{"compound": "NaLuS2", "space_group": "R-3m", "method": "HSE06@PBE", "calculated band gap [eV]": 3.41}
{"compound": "CuGaSiO4", "space_group": "Cc, No. 9", "method": "optB88-vdW", "calculated band gap [eV]": 0.74}
{"compound": "vacancy-ordered double perovskite Rb2PtCl6", "space_group": "Fm-3m, No. 225", "method": "GW (G₀W₀@PBE)", "calculated band gap [eV]": 4.15}
{"compound": "MgO", "system": "under 6 GPa", "method": "PBE0@PBE", "calculated band gap [eV]": 7.68, "measured": "MgO (rock-salt, Fm-3m) at ambient pressure: band gap = 7.8 eV (approximate)"}
{"compound": "Pt6GeTa", "space_group": "P4/mmm", "system": "at 1.5 GPa", "method": "r2SCAN", "calculated band gap [eV]": 0.00}
{"compound": "Ba2ZrTiO6", "space_group": "Fm-3m, No. 225", "method": "HSE06", "calculated band gap [eV]": 3.82, "measured": "Ba2ZrTiO6 (alloy, Pm-3m): band gap = 3.3 eV (diffuse reflectance)"}
{"compound": "Nb2O4Se", "space_group": "C2/m", "system": "at 6 GPa", "method": "LDA", "calculated band gap [eV]": 0.00}
{"compound": "RuIr2Co2", "space_group": "I4/mmm, No. 139", "method": "r2SCAN+rVV10", "calculated band gap [eV]": 0.00}